Calculated properties

Formula & Symmetry & experimental value & Method & Remark & Result \\
\hline
hexagonal Sr2Mg6Ge3 & P-62m, No. 189 & - & r²SCAN & - & ε2^inter(3 eV) 18; ε2^inter(5 eV) 3.9 \\
monoclinic K2NaUBr6 & P21/c, No. 14 & - & HSE06 & - & calculated energy gap 3.16 eV \\
orthorhombic YB & Cmcm, No. 63 & - & r2SCAN+rVV10 & - & C11 161 GPa; C12 46.8 GPa; C13 1.5 GPa; C22 105 GPa; C23 19.0 GPa; C33 270 GPa \\
Tl3Mg2SnF9 & P-3m1 & - & r²SCAN & - & calculated lowest direct energy gap with spin–orbit effects 3.27 eV \\
hexagonal indium(II) telluride (InTe) & P63/mmc, No. 194 & InTe (Fm-3m): volume 29.22 Å³/atom (diffraction) & r2SCAN+rVV10 & - & volume per atom 30.0 Å3/atom \\
tetragonal Ti5RhZn4 & P4/mmm, No. 123 & - & r²SCAN & - & K0 133 GPa \\
monoclinic La2Pd2Cu & C2/m, No. 12 & - & r²SCAN & - & ⟨V_Bader⟩(La) 23.2 Å3; ⟨V_Bader⟩(Pd) 26.1 Å3; ⟨V_Bader⟩(Cu) 18.1 Å3 \\
hexagonal Zr4AlC2P & P-6m2, No. 187 & - & r²SCAN & metallic, and in good metals electrons carry most of the heat & carrier thermal conductivity LσT at 300 K calculated with PBEsol 21 W m⁻¹ K⁻¹; bulk/shear modulus ratio 1.44; longitudinal elastic wave velocity (vl) 7.14 km/s; transverse acoustic velocity 4.29 km/s; mean sound speed 4.75 km/s; θ_Debye 554 K; amorphous limit of the lattice thermal conductivity 1.3 W m⁻¹ K⁻¹ \\
tetragonal Li2EuGeS4 & I-42m, No. 121 & - & r²SCAN & - & electron effective mass in the ab plane 0.52 m_0; electron m* (∥ c) 0.42 m_0 \\
monoclinic Pt3Bi4 & C2/m, No. 12 & - & r²SCAN & - & maximum ρλ over the transport axes 22.8 ×10⁻¹⁶ Ω m² \\
cubic CsPd2F6 & Fd-3m, No. 227 & - & r²SCAN & - & total magnetic moment per atom 0.33 μB/atom \\
orthorhombic Fe2AlO2(BO3) & Pbam, No. 55 & - & r2SCAN+U & - & CBM effective mass 1.60 m_0 \\